BeCN$_{2}$ (space group Pmc2$_{1}$, no. 26) by r²SCAN -> volume 6.1 Å³ per atom
Cs2PdP2 (space group Cmcm) by r²SCAN+rVV10 -> volume 31.1 Å³ per atom
Ge$_{5}$As$_{2}$Te$_{2}$ (space group P$\bar{3}$m1, no. 164) by r²SCAN+rVV10 -> density 6.33 g/cm³, cohesive energy 3.39 eV/atom, states at Fermi level 0.19 per eV per atom
Sm$_{5}$CuBi$_{3}$ (space group P6$_{3}$/mcm, no. 193) by the Hubbard-I limit (on PBEsol, with multiplets scaled to measurement) -> height of the empty 4f level above the Fermi level 0.49 eV, valence of the lanthanide in the Hubbard-I limit 3